First-principles data

With r2SCAN+rVV10, we obtain for Al4SiC4 (space group P63mc) a volume of 11 Å³/atom. Experimentally, it has a volume of 11.20 Å³/atom (298 K, diffraction). Calculations on Nb<sub>3</sub>NaO<sub>8</sub> (space group No. 59) with HSE06 yield a formation energy of -2.7 eV/atom. Calculations on CaB<sub>5</sub>O<sub>7</sub>F<sub>3</sub> (space group No. 36) with HSE06 yield a calculated least direct gap of 8.78 eV. Calculations on CaSrNCl (space group No. 11) with r2SCAN+rVV10 yield a density of 3.56 g/cm³, an energy above competing phases of 12 meV/atom and a cohesive energy of 4.38 eV/atom. With HSE06, we obtain for MgGeV<sub>2</sub>O<sub>8</sub> (space group No. 1) a calculated band gap of 4.5 eV. Calculations on Lu15UW7SbO48 (space group P1) with r2SCANh yield a density of 9.58 g/cm³. Calculations on the Zr<sub>3</sub>GeO<sub>7</sub> (100) surface (space group No. 2) with r²SCAN yield a surface energy of 0.1 J/m2. With r²SCAN, we obtain for Mg<sub>3</sub>CrO<sub>12</sub>S<sub>2</sub> (space group No. 141) a magnetic moment of 0.0 μB/atom. Calculations on interstitial He in Y3IrPd3 (space group R-3) with r²SCAN yield a change of the cell's net moment with one He atom added of 0.00 μB. With r²SCAN, we obtain for AuV<sub>3</sub>C<sub>2</sub> (space group No. 10) a volume of 11 Å³/atom. With r²SCAN, we obtain for rocksalt ZnS a shear modulus of 54 GPa and a Young's modulus of 138 GPa. As measured, ZnS (cubic, F-43m) has a shear modulus of 31.5 GPa. As measured, ZnS (phase not stated) has a Young's modulus of 74 GPa (standard grade). Calculations on LuLaO<sub>3</sub> (space group No. 73) with HSE06 yield a magnetic moment of 0.0 μB/atom.